First-principles data

Formula; Space group; System; Functional; Remark; Result; measured
Cu4Fe2SiGeS8; Pm; -; SevenNet-l3i5 (machine-learned potential); -; lowest optical phonon at the zone centre (negative if imaginary) 60.31 cm⁻¹; -
Rh2SnPb3; Pn-3m, no. 224; -; r2SCAN-L; -; volume 24.0 Å³ per atom; -
ordered Cd0.4Hg0.6S0.6Se0.4; Imm2, no. 44; -; PBEsol; -; bulk modulus 57 GPa; -
AlInGa2O6; Cm; -; r2SCAN+D3(BJ); -; volume 10.9 Å³ per atom; -
SrO4Br2; Ccce, no. 68; -; MACE-MPA-0+D3(BJ) (machine-learned potential); -; volume 19.3 Å³ per atom; -
Mg2Ge; P4/nmm; -; HSE06; -; calculated band gap 0.00 eV; Mg2Ge (antifluorite, Fm-3m): band gap 0.54 eV (298 K, indirect)
3C-AlN; -; -; optB88-vdW; -; volume 10.8 Å³ per atom; AlN (P63mc): volume 10.43 Å³/atom (diffraction)
chalcopyrite ZnGeP2; I-42d; +1.12% shear strain between [100] and [001]; HISS+SOC; -; calculated band gap 2.14 eV; unstrained ZnGeP2 (I-42d): band gap 2.0 eV (single crystal, absorption edge and electroreflectance)
Y3GaN; Pm-3m, no. 221; -; MACE-MPA-0 (machine-learned potential); -; "longitudinal speed of sound in a polycrystal 5.639 km/s; transverse speed of sound in a polycrystal 3.390 km/s; elastic Debye temperature 401.7 K"; -
Li4Rh4PbSi3; I4mm, no. 107; -; r2SCAN+SOC; -; energy of formation -0.59 eV per atom; -
Ga5AlP4Bi2; Pmm2; -; PBEsol; -; bulk modulus 65 GPa; -
Ga2AlAsSb2; I-4m2, no. 119; -3% uniaxial strain along [110]; PBEsol; -; mean transverse strain 0.833 %; -
VRuRhZn; F-43m, no. 216; -; EV93; -; "density of states within about 0.2 eV of the Fermi level 0.231 states/eV per atom; mean Fermi velocity 2.974 10⁵ m/s"; -
Cu5Si; P-62m, no. 189; -3% uniaxial strain along [11-20], other dimensions held; HSE06; -; "density of states within about 0.2 eV of the Fermi level 0.225 states/eV per atom; energy relative to the unstrained cell 5.935 meV/atom; uniaxial stress, positive in tension -5.298 GPa"; -
Hf2Ti3N4; P-3m1, no. 164; -; SevenNet-0 (machine-learned potential); -; lowest optical phonon at the zone centre (negative if imaginary) 64.15 cm⁻¹; -
CsRb2YI6; R3, no. 146; -; r2SCAN+D3(BJ); -; "mean electronic relative permittivity 2.834; long-wavelength refractive index (mean over directions) 1.683; birefringence (extraordinary less ordinary index) -0.002"; -
NbVW2; Fm-3m, no. 225; -; PET-OMAD-S (machine-learned potential); -; energy of formation -0.01 eV per atom; -
Hf3Si2; P4/mbm, no. 127; -2% biaxial strain in the (110) plane; OFR2; -; "density of states within about 0.2 eV of the Fermi level 0.677 states/eV per atom; energy relative to the unstrained cell 13.58 meV/atom; mean in-plane stress, positive in tension -5.990 GPa"; -
CaB2SiO6; R-3; +2% biaxial strain in the (11-20) plane; PBEsol; -; volume 9.7 Å³ per atom; -
SeS2; C2; +1.5% uniaxial strain along [010]; DD-RSH-CAM; -; calculated band gap 2.59 eV; -
AgCuAl; P-3m1, no. 164; -; SevenNet-0 (machine-learned potential); -; lowest optical phonon at the zone centre (negative if imaginary) 48.44 cm⁻¹; -
SrZrO2Se; P4mm, no. 99; -; PBEsol; -; "hole mass (harmonic mean over directions) 0.928 m_e; shear modulus (Hill average) 37.28 GPa; Young's modulus (Hill average) 98.60 GPa; elastic constant C11 189.0 GPa; elastic constant C12 61.93 GPa"; -
Ca2Co4B4ON; Cmmm; +2.4% uniaxial strain along [100], other dimensions held; r²SCAN; -; "mean distance to the nearest neighbour 1.836 Å; shortest distance from O to its first shell of neighbours 1.572 Å; longest distance from O to its first shell of neighbours 1.572 Å"; -
BaSi4O9; C2, no. 5; -; PBEsol; -; mean electron mass 0.58 electron masses; -
CSi2Ge3; Imm2, no. 44; -; PET-OMAD-S (machine-learned potential); without LO-TO splitting; top optical phonon 627 cm⁻¹; -
ordered ZnGe0.5Si0.5P2; I-42m, no. 121; on the lattice of Zn2GeSiAs4; HSE06; -; calculated smallest direct gap 0.834 eV; -
CaAgSbO4; I-4, no. 82; -; r²SCAN; -; "lowest optical phonon at the zone centre (negative if imaginary) 43.90 cm⁻¹; mean electronic relative permittivity 3.104; long-wavelength refractive index (mean over directions) 1.762"; -
Ga4AlAs3N2; C2, no. 5; -; HLE17; -; calculated band gap 0.54 eV; -
HfTiMoPt; I4/mmm, no. 139; -; rev-vdW-DF2; -; calculated band gap 0.00 eV; -
ThSi2-type BaGe2; I41/amd, no. 141; -; PBEsol+SOC; -; density of states within about 0.2 eV of the Fermi level 0.362 states/eV per atom; -
CePdP; P63/mmc, no. 194; -; PBEsol; -; "density 7.974 g/cm³; mean distance to the nearest neighbour 2.624 Å; lattice constant a 4.148 Å; lattice constant c 7.756 Å; mean distance from the Ce site to its 12 nearest neighbours 3.081 Å"; a = 4.248, c = 7.799 Å (Ni2In type)
ordered SrSe0.25Te0.75; Cmmm, no. 65; -; r2SCAN+rVV10; -; energy of formation -2.11 eV per atom; -